Simulation summary

* Bi₃Se₄ (space group R3̄m, No. 166): r2SCAN+D4 volume per atom 29.3 Å^3/atom; vs experimental value: volume = 29.67 Å³/atom (diffraction)
* actinium mononitride (space group P6₃mc, No. 186): PET-OMat-S (machine-learned potential) volume per atom 25.2 Å^3/atom
* TaSiC₂ (space group P3m1, No. 156): PBE volume per atom 12.5 Å^3/atom
* SrSn₄ (space group Cmcm, No. 63): PBE volume per atom 30.1 Å^3/atom; vs experimental value: volume = 28.32 Å³/atom (293 K, diffraction)
* ordered CsBr₀.₅Cl₀.₅ (space group P4/mmm, No. 123): MACE-MPA-0+D3(BJ) (machine-learned potential) volume per atom 37.6 Å^3/atom
* ordered Zn₀.₇₅Cd₀.₂₅S₀.₅Se₀.₅ (space group Fmm2, No. 42): Stillinger-Weber (force field) volume per atom 22.6 Å^3/atom
* rock-salt tantalum(IV) carbide (space group Fm3̄m, No. 225): r²SCAN volume per atom 11.1 Å^3/atom; vs experimental value: volume = 11.04 Å³/atom (diffraction)
* Si₂CGe (space group Cm, No. 8): MACE-MPA-0 (machine-learned potential) (remark: doubtful: it relaxed to a cell whose proportions differ from the given one's by over 8%) volume per atom 14.9 Å^3/atom
* galena (lead monosulfide) (space group Fm3̄m, No. 225): PET-OMAD-S (machine-learned potential) volume per atom 25.7 Å^3/atom; vs experimental value: volume = 26.15 Å³/atom (diffraction)
* V₂CAs (space group P6₃/mmc, No. 194): SevenNet-0 (machine-learned potential) volume per atom 12.0 Å^3/atom
* Li2ZnCdP2 (space group P-4m2): LDA volume per atom 16.2 Å^3/atom
* Mn₂NiAu (space group P4/mmm, No. 123): PBE volume per atom 14.5 Å^3/atom
* Ga₂AlP₂Sb (space group I4̄m2, No. 119): PET-OMAD-S (machine-learned potential) volume per atom 22.8 Å^3/atom
* dhcp metallic silver: PBEsol volume per atom 16.6 Å^3/atom; vs experimental value: volume = 18.04 Å³/atom (diffraction)
* CsRbTiF₆ (space group P3m1, No. 156): PBEsol volume per atom 17.2 Å^3/atom
* tetragonal yttrium oxide chloride (space group P4/nmm, No. 129): PBE volume per atom 17.2 Å^3/atom; vs experimental value: volume = 16.75 Å³/atom (diffraction)
* InGa₂N₃ (space group Cmc2₁, No. 36): PET-MAD-S 1.6 (machine-learned potential) volume per atom 12.6 Å^3/atom
* sodium hydride (space group Fm3̄m, No. 225): PBE+D3(BJ) volume per atom 13.1 Å^3/atom; vs experimental value: volume = 14.53 Å³/atom (diffraction)
* AlIn₇Ga₄As₁₂ (space group P1, No. 1): PET-OMat-S (machine-learned potential) volume per atom 27.1 Å^3/atom
* ordered Zr₀.₅Ti₀.₅O₂ (space group Pmc2₁, No. 26): MACE-MPA-0 (machine-learned potential) (remark: doubtful) volume per atom 19.5 Å^3/atom
* TiVSi₄ (space group Amm2, No. 38): PBEsol volume per atom 13.3 Å^3/atom
* D03 Fe3Co (space group Fm-3m): PET-OMat-S (machine-learned potential) volume per atom 11.5 Å^3/atom
* LaCu2Ge2 (space group I4/mmm): PBEsol volume per atom 17.7 Å^3/atom
* SnGeSb2Se2Te3 (space group Cm): LDA volume per atom 29.0 Å^3/atom